calcite-type aluminium orthoborate; AM05; calculated energy gap 5.81 eV
HfN6Ta3Zr2 [Pmm2]; DFT-PBEsol; calculated energy gap 0.00 eV
STeW [R3m]; vdW-DF-cx; calculated energy gap 0.55 eV
Si7Ge [P-43m], -1.2% biaxial strain in the (001) plane; DFT-PBEsol; calculated energy gap 0.19 eV
InSbSe3 [Cm], at 0.5 GPa; DFT-HSE06; calculated energy gap 1.42 eV [measured: InSbSe3 (Pnma) at ambient pressure: band gap = 0.92 eV (optical measurement)]
C4Ta3V [Cmmm]; RPBE; calculated energy gap 0.00 eV
CuPt-ordered GaInSb2 [R3m], -1% biaxial strain in the (0001) plane; PBEsol+D3(BJ); calculated energy gap 0.00 eV [measured: unstrained Ga0.5In0.5Sb (alloy, F-43m): band gap = 0.34 eV]
BaO6SrZr2 [P4/mmm]; DFT-PBE (remark: doubtful); calculated energy gap 3.23 eV
Li2Sn2O5 [Ccc2], +1% uniaxial strain along [010]; HSE06@PBE; calculated energy gap 3.55 eV
3R-MoSSe, -2% biaxial strain in the (0001) plane; HSE06@PBE; calculated energy gap 1.18 eV [measured: MoSSe (P3m1): band gap = 1.96 eV (film, 1 layer, 13 K, scanning tunnelling spectroscopy)]
Cl4CsK3 [R-3m], -2.4% uniaxial strain along [11-20]; DFT-PBE; calculated energy gap 4.93 eV
InAuN2 [R-3m]; DFT (LDA); calculated energy gap 0.00 eV
CdHgSe2Te2Zn2 [Cmm2], +4.5% shear strain between [010] and [100]; HSE06@PBE; calculated energy gap 0.89 eV
Fe2RbS3 [Cmcm], -0.8% uniaxial strain along [100]; DFT-PBE; calculated energy gap 0.00 eV
AlIn4P3Sb2 [Cm]; LAK; calculated energy gap 0.59 eV
Ga2PAs [P3m1], -3% biaxial strain in the (10-10) plane; PBE+D3; calculated energy gap 0.56 eV [measured: unstrained Ga2PAs (alloy, F-43m): band gap = 2.0 eV (300 K)]
GeLi8O6 [P63cm]; DFT-r2SCAN; calculated energy gap 4.39 eV
KHP2O6 [R32]; DFT-PBEsol (remark: doubtful); calculated energy gap 0.43 eV
NbPtS4 [P2/m]; r²SCAN+D3(BJ); calculated energy gap 0.00 eV
lead metastannate (PbSnO3) [Amm2]; PBE0@PBE; calculated energy gap 2.77 eV [measured: PbSnO3 (Fd-3m): band gap = 2.8 eV (powder, UV-vis diffuse reflectance)]
SnGeO4 [Cmmm], -1% biaxial strain in the (001) plane; GW (G0W0 from PBE); calculated energy gap 2.79 eV
MgS5Zn4 [R3m], +3% biaxial strain in the (0001) plane; PBE+D3; calculated energy gap 2.28 eV
Fe2CoPt [Amm2], -1.5% uniaxial strain along [001]; DFT-PBE; calculated energy gap 0.00 eV
Ba2CoSi2O7 [P-421m], spins alternating (100) planes; r²SCAN0; calculated energy gap 5.62 eV